Calculated properties

TaAg3 (Pm-3m) (-1.5% uniaxial strain along [111]) was studied in LAK, where its theoretical band-gap energy equals 0.0 eV.
Within MS2, rock-salt InN (Fm-3m) (-0.75% biaxial strain in the (001) plane) is found to have an elastic strain energy of 2.194 meV per atom and an average in-plane normal stress (+ tensile, − compressive) of -3.200 GPa.
CaTlInN2 (Cm) was studied in DFT-PBEsol, where its volume per atom equals 16 Å³ per atom.
orthorhombic Zr₅Nb (#25) was studied in DFT-PBE (remark: doubtful: it includes the strain energy of another functional's geometry), where its formation energy per atom equals 0.1 eV/atom.
Within DFT (LDA), rhombohedral ordered AlTe₀.₂₅Se₀.₅S₀.₂₅ (#160) is found to have a K0 of 33 GPa.
Within PBE+D3(BJ), InAlNSb (P3m1) (remark: doubtful) is found to have an average band velocity magnitude at EF of 4.686 10⁵ m/s.
Within DFT-PBE, a sheet of ScNbSe6 (on the lattice of LuNbSe6) is found to have an average DOS within approximately ±0.2 eV of the Fermi level of 0.338 states/eV per atom.
orthorhombic tin monoxide (#36) was studied in GLLB-SC, where its directionally averaged hole effective mass (harmonic mean) equals 0.937 m_0.
Within DFT-PBE, alpha-silicon nitride (biaxially strained by +2.4% in the (101̄0) plane, cell otherwise fixed) is found to have a theoretical direct gap Eg,dir of 4.438 eV. In experiments on unstrained Si3N4 (P31c), the optical gap is 5.6 eV (powder, diffuse reflectance edge).
Within PBE+D3(BJ), CdSnO2 (P4mm) is found to have a mass per unit volume of 6.412 g/cm³, an average nearest-neighbor distance of 2.217 Å, an a of 3.960 Å, a unit-cell edge length c of 4.345 Å and a mean Cd-site bond distance (CN = 4) of 2.231 Å.
Within SevenNet-0 (machine-learned potential), monoclinic ordered Hf₀.₅Zr₀.₅SiO₄ (#6) is found to have a volume per atom of 11 Å³ per atom.
monoclinic LiCoF₄ (#14) (+2% uniaxial strain parallel to [100]) was studied in RPBE (remark: not the ground state), where its highest spin moment of any atom equals 3.105 Bohr magnetons. Measurements on LiCoF4 (P21/c) find an ordered moment of 3.62 μB (for Co, at 2 K, by neutron diffraction, on a powder).
Within DFT-PBEsol, tetragonal ordered Ba₀.₅Sr₀.₅HfO₃ (#123) (+2.4% uniaxial strain parallel to [110]) (remark: doubtful) is found to have a directionally averaged hole effective mass (harmonic mean) of 1.216 m_0 and an elastic strain energy of 6.025 meV per atom.
HfMoO5 (Pm) (-1.5% biaxial strain in the (001) plane) was studied in DFT-PBEsol, where its a equals 3.853 Å, its lattice constant b equals 3.706 Å, its unit-cell edge length c equals 6.499 Å, its mass per unit volume equals 6.402 g/cm³, its average nearest-neighbor distance equals 1.874 Å and its shortest O–X distance (X in the first shell) equals 1.760 Å.
Within DFT (LDA), Na2Mg5Sn3 (I4/mmm) is found to have a volume per atom of 25 Å³ per atom.
rhombohedral Cu₃TeS₃Cl (#160) (-1.6% (101̄0) biaxial strain) was studied in DFT-PBE (remark: doubtful), where its mean electronic dielectric constant ε∞ equals 10.32 and its directionally averaged long-wavelength refractive index equals 3.212.